First-principles data

PBE+D3(BJ) run on ZrTiS2Se2 [P3m1, #156] finished: average volume per atom = 21.1 Å^3/atom
GGA-PBE run on Al2PN [P-4m2, #115] finished: average volume per atom = 15.1 Å^3/atom
GGA-PBEsol run on Pd2Ni2GeSi3 [Pm, #6] finished: average volume per atom = 13.6 Å^3/atom
GGA-PBEsol run on RbC8 [P6/mmm, #191], (0001) biaxial strain, ε = -3% (remark: doubtful: it relaxed to a cell whose proportions differ from the given one's by over 8%) finished: average volume per atom = 12.8 Å^3/atom
GGA-PBE run on CsRbFe4As4 [Cmmm, #65] finished: average volume per atom = 21.5 Å^3/atom
GGA-PBE run on double perovskite Ba2ScNbO6 finished: average volume per atom = 14.2 Å^3/atom
GGA-PBE run on ordered Hf0.5Zr0.5O2 [I41/a, #88], (001) biaxial strain, ε = +3% finished: average volume per atom = 11.9 Å^3/atom
GGA-PBEsol run on Zr2Ti2NbN5 [Immm, #71], external pressure of 4 GPa finished: average volume per atom = 10.5 Å^3/atom
PBE+D3(BJ) run on 2H-NbS2, external pressure of 8 GPa finished: average volume per atom = 16.8 Å^3/atom
r2SCAN meta-GGA run on pyrochlore La2Ti2O7, (110) biaxial strain, ε = +2% finished: average volume per atom = 13.2 Å^3/atom; vs experimental value: unstrained La2Ti2O7 (P21): volume 12.65 Å³/atom (diffraction)
GGA-PBEsol run on wurtzite GaN [P63mc], +2% biaxial strain in the (0001) plane finished: average volume per atom = 11.7 Å^3/atom; vs experimental value: unstrained GaN (P63mc): volume 11.52 Å³/atom (diffraction)
r2SCAN+D3(BJ) run on Cu2ZnSnO4 [P4mm, #99], external pressure of 3 GPa finished: average volume per atom = 12.9 Å^3/atom
GGA-PBEsol run on Cu2CdSnTe4 [I-42m] finished: average volume per atom = 29.5 Å^3/atom
r2SCAN meta-GGA run on Fe [Im-3m, #229] (remark: doubtful) finished: average volume per atom = 11.7 Å^3/atom; vs experimental value: volume 11.64 Å³/atom (10 K, diffraction)
r2SCAN meta-GGA run on Ba2OsAlO6 [Fm-3m, #225] (remark: not the ground state) finished: average volume per atom = 12.4 Å^3/atom
PET-OMat-S (machine-learned potential) run on In5PAs2Sb2 [R3m] finished: average volume per atom = 31.7 Å^3/atom
DFT-LDA run on InN [F-43m] finished: average volume per atom = 15.3 Å^3/atom; vs experimental value: InN (P63mc): volume 15.39 Å³/atom (diffraction)
r2SCAN meta-GGA run on AsNbO4 [P-1, #2] finished: average volume per atom = 13.8 Å^3/atom
GGA-PBE run on C15 CaNi2 [Fd-3m] finished: average volume per atom = 15.6 Å^3/atom
GGA-PBEsol run on FePd3Cu3Al [P-4m2, #115] finished: average volume per atom = 13.0 Å^3/atom
PET-OMAD-S (machine-learned potential) run on NiTa2 [Fm-3m, #225], under uniaxial strain of -0.8% in the [001] direction finished: average volume per atom = 17.0 Å^3/atom; vs experimental value: unstrained NiTa2 (I4/mcm): volume 15.55 Å³/atom (diffraction)
PET-MAD-S 1.6 (machine-learned potential) run on ordered Hf0.5Zr0.5N [P-6m2, #187] finished: average volume per atom = 11.8 Å^3/atom
GGA-PBE run on MgMnGe4 [I4/mcm, #140] finished: average volume per atom = 17.0 Å^3/atom
GGA-PBE run on Sn2SbTaO6 [P4/mmm, #123], external pressure of 8 GPa finished: average volume per atom = 13.7 Å^3/atom
GGA-PBEsol run on CaPbGe2O6 [P4/mmm, #123] finished: average volume per atom = 10.9 Å^3/atom
DFT-LDA run on ordered W0.5Mo0.5O3 [P4/mmm, #123], external pressure of 3 GPa finished: average volume per atom = 13.2 Å^3/atom
GGA-PBEsol run on FeCo7 [P4/mmm, #123] finished: average volume per atom = 10.5 Å^3/atom
SevenNet-0 (machine-learned potential) run on Sc2InAlO6 [R3] finished: average volume per atom = 11.4 Å^3/atom
MACE-MPA-0 (machine-learned potential) run on PdNiSi2 [Pmc21, #26], under uniaxial strain of +2% in the [001] direction finished: average volume per atom = 13.4 Å^3/atom
GGA-PBE run on Co8Si3Ge [Pm], +0.5% biaxial strain in the (001) plane finished: average volume per atom = 10.9 Å^3/atom
PET-OMAD-S (machine-learned potential) run on Hg2PBr [P3m1] finished: average volume per atom = 25.2 Å^3/atom
rigid-ion Morse (force field) run on BaCaTi2O6 [P4/mmm, #123], (110) biaxial strain, ε = -1.6% finished: average volume per atom = 11.8 Å^3/atom